Calculated properties

HISS run on Cu3SbSe3 (Pnma, #62), using the r²SCAN-relaxed structure finished: calculated E_gap = 1.62 eV; vs observed: band gap 0.95 eV (powder, 295 K, optical absorption edge)